Computed values

Within DFT (LDA), ordered MoSSe0.5Te0.5 [P3m1] (-1.5% biaxial strain in the (0001) plane) is found to have a cell volume per atom of 19 Å³ per atom.

TaCo15Al4 [P4/mmm] was studied in DFT-PBE, where its cell volume per atom equals 12 Å³ per atom.

Within DFT-PBEsol, CsAlMo2O8 [P-3m1] is found to have a cell volume per atom of 18 Å³ per atom. Experiment gives it a volume of 17.87 Å³/atom (diffraction).

ordered Ga0.75Al0.25Sb0.75As0.25 [Amm2] was studied in DFT (LDA), where its cell volume per atom equals 27 Å³ per atom.

Within DFT-PBE, HfSnSi2O8 [I-4m2] is found to have a cell volume per atom of 11 Å³ per atom.

KYS2 [R-3m] was studied in TPSS, where its cell volume per atom equals 26 Å³ per atom. In the lab, KYS2 (R-3m) shows a volume of 25.54 Å³/atom (293 K, diffraction).

Within GFN1-xTB (tight binding), Al2Ga5SbAs6 [R3m] (at 6 GPa) is found to have a cell volume per atom of 22 Å³ per atom.

Within PBE+D3, LiC [Immm] is found to have a cell volume per atom of 11 Å³ per atom. In experiments on LiC (Immm), the volume is 11.99 Å³/atom (diffraction).

Within r2SCAN+D3(BJ), cinnabar-type HgSe [P3121] (+4.5% biaxial strain in the (10-10) plane) is found to have a cell volume per atom of 28 Å³ per atom. Experiment gives unstrained HgSe (F-43m) a volume of 27.98 Å³/atom (diffraction).

Ga5P2As3 [R3m] (-3% biaxial strain in the (0001) plane) was studied in GFN1-xTB (tight binding), where its cell volume per atom equals 22 Å³ per atom.

AlCsSTe [Pmm2] was studied in MACE-MPA-0 (machine-learned potential), where its cell volume per atom equals 37 Å³ per atom.

InSc2N3 [Immm] (-1% uniaxial strain along [010]) was studied in DFT-PBE, where its cell volume per atom equals 12 Å³ per atom.